Formula	Space group	System	Theory	Remark	Result	experiment
RhCu<sub>2</sub>Al<sub>4</sub>	#65	-	LAK	doubtful: it includes the strain energy of another functional's geometry	formation energy -0.5 eV/atom	-
C<sub>6</sub>I<sub>2</sub>N<sub>4</sub>Te<sub>2</sub>	#14	under 6 GPa pressure	r2SCAN meta-GGA	-	density of states within about 0.4 eV of the Fermi level 0.177 states/eV per atom	-
Ru6Cu2IrCo6	Cm	+1.6% uniaxial strain along [001]	r2SCAN meta-GGA	not the ground state	volume 13 Å³/atom	-
nickel oxide	#225	ferromagnetic (001) sheets with alternating magnetization	HSEsol	-	largest spin moment on one atom 1.715 μB	NiO (Fm-3m): ordered moment = 1.698 μB (for Ni, 300 K, neutron powder diffraction)
WSnS4	Pmmn	-	r2SCAN meta-GGA	doubtful: it includes the strain energy of another functional's geometry	formation energy -0.4 eV/atom	-
TiNiCo2	P4/mmm	-	DFT-LDA	-	net magnetic moment 0.4 μB/atom	-
Y2SeO6	I-42m	on the lattice of Y2SO6	evGW@r2SCAN	-	calculated band gap 7.5 eV	-
Cu<sub>2</sub>ZnGeSTe<sub>3</sub>	#8	-	MACE-MPA-0 (machine-learned potential)	without LO-TO splitting	highest zone-center phonon frequency 274 cm-1	-
Au<sub>5</sub>NiSb	#123	with the lattice vectors of Au<sub>5</sub>NiAs	HSE06 hybrid DFT	-	bulk modulus 148 GPa	-
IrNiCoCu	#156	-	DFT-LDA	-	net magnetic moment 0.6 μB/atom	-
Sc<sub>2</sub>Co<sub>3</sub>Si	#194	-	HSE12s	-	calculated band gap 0.0 eV	-
ordered Mg<sub>1.5</sub>Cd<sub>0.5</sub>Hf<sub>2</sub>Ni<sub>3</sub>	#6	-	r2SCAN meta-GGA	doubtful: the average over energy may be far from the value at the Fermi level itself, and can even change the other way	density of states within about 0.4 eV of the Fermi level 0.604 states/eV per atom	-
Sn<sub>3</sub>PtS<sub>7</sub>Te	#160	-	MACE-MPA-0 (machine-learned potential)	-	lowest optical phonon at the zone centre (negative if imaginary) 57.45 cm⁻¹	-
ScSiSe<sub>3</sub>	#162	-	HSE06+D3	-	volume 25 Å³/atom	-
ScHfGa<sub>4</sub>	#216	-	MN12-L	-	reflectance at 589 nm 61.42 %; refractive index at 589 nm 4.661; extinction coefficient at 589 nm 4.035; refractive index at 193 nm 0.947; extinction coefficient at 193 nm 2.714	-
CeNiSi	#109	-	DFT (PBEsol)	-	formation energy -0.7 eV/atom	-